Calculations on AgCuSe (Cmcm) (at 10 GPa) with PET-OMat-S+D3(BJ) (machine-learned potential) yield an average volume per atom of 15 Å3/atom. As measured, AgCuSe (Pmmn) at ambient pressure has a volume of 17.57 Å³/atom (diffraction). Calculations on Ta4NbWCN5 (Pm) with SevenNet-0 (machine-learned potential) yield an average volume per atom of 11 Å3/atom. With PBEsol, we obtain for Sr2TiSnO6 (P4/mmm) (at 8 gigapascals) an average volume per atom of 12 Å3/atom. Calculations on ordered Ge0.75Si0.25 (R3m) with LDA yield an average volume per atom of 22 Å3/atom. With MACE-MPA-0+D3(BJ) (machine-learned potential), we obtain for Ga4Al2P5As (Pmm2) an average volume per atom of 21 Å3/atom. With SevenNet-0 (machine-learned potential), we obtain for ordered Mg0.5Cd0.25Zn0.25O (P4/mmm) an average volume per atom of 11 Å3/atom. With LDA, we obtain for ScTaO4 (P-4m2) (at 8 gigapascals) an average volume per atom of 10 Å3/atom. Calculations on Bi2SSeTe (R3m) with LDA yield an average volume per atom of 28 Å3/atom. With PBE, we obtain for Ta3SiC4 (P-43m) (+3% uniaxial strain along [001]) an average volume per atom of 13 Å3/atom. With r2SCAN, we obtain for WSnS4 (Imma) (under uniaxial strain of -0.5% in the [010] direction) an average volume per atom of 23 Å3/atom. With PET-OMAD-S (machine-learned potential), we obtain for La3CI5 (P-1) an average volume per atom of 36 Å3/atom. Calculations on Pd8PI (P-4) (-2% uniaxial strain along [110]) with PET-MAD-S 1.6 (machine-learned potential) yield an average volume per atom of 16 Å3/atom.